rhombohedral TiF3: theory against experiment

### Formation energy
| source | value | notes |
|---|---|---|
| expt. | -1435.5 kJ/mol, or -3.7195 eV/atom | formation enthalpy, 298.15 K |
| LDA | -3.545 eV/atom | calculated |
| HSE06+D3 | -3.573 eV/atom | calculated |
| BEEF-vdW | -3.453 eV/atom | calculated |
| PBEsol | -3.349 eV/atom | calculated |
| PBE | -3.348 eV/atom | calculated |
| OFR2 | -3.354 eV/atom | calculated |
| HSE06 | -3.662 eV/atom | calculated |
| r2SCAN+D4 | -3.671 eV/atom | calculated |
| vdW-DF3-opt2 | -3.462 eV/atom | calculated |
| r2SCAN+U | -3.683 eV/atom | calculated |
| r2SCAN+rVV10 | -3.67 eV/atom | calculated |
| r2SCAN-L | -3.484 eV/atom | calculated |
| B3LYP | -3.808 eV/atom | calculated |
| HSEsol | -3.661 eV/atom | calculated |

### Volume
| source | value | notes |
|---|---|---|
| expt. | 14.53 Å³/atom | diffraction |
| PBEsol | 14.82 Å³/atom | calculated |
| r2SCAN+D3 | 13.19 Å³/atom | calculated |
| r2SCANh | 14.25 Å³/atom | calculated |
| PBE0 | 15.28 Å³/atom | calculated |
| B3LYP | 15.58 Å³/atom | calculated |
| LDA | 14.22 Å³/atom | calculated |
| OFR2 | 13.42 Å³/atom | calculated |
| HSEsol | 14.87 Å³/atom | calculated |
| r2SCAN+U | 13.82 Å³/atom | calculated |
| optB88-vdW | 14.29 Å³/atom | calculated |
| LAK | 13.69 Å³/atom | calculated |
| HSE06 | 15.31 Å³/atom | calculated |
| PBE | 15.35 Å³/atom | calculated |
| r2SCAN | 14.27 Å³/atom | calculated |

### Lattice constant c
| source | value | notes |
|---|---|---|
| expt. | 13.642 Å | diffraction |
| expt. | 13.634 Å | VF3 type |
| rVV10 | 13.68 Å | calculated |
| optB86b-vdW | 13.62 Å | calculated |
| r2SCAN | 13.53 Å | calculated |
| rev-vdW-DF2 | 13.6 Å | calculated |
| vdW-DF3-opt2 | 13.57 Å | calculated |
| optB88-vdW | 13.66 Å | calculated |
| revPBE+D3 | 13.73 Å | calculated |
| HSEsol | 13.53 Å | calculated |
| r2SCANh | 13.79 Å | calculated |
| vdW-DF-cx | 13.57 Å | calculated |
| r2SCAN0 | 13.73 Å | calculated |
| PBE0 | 13.66 Å | calculated |
| HSE06 | 13.67 Å | calculated |
| SCAN | 13.53 Å | calculated |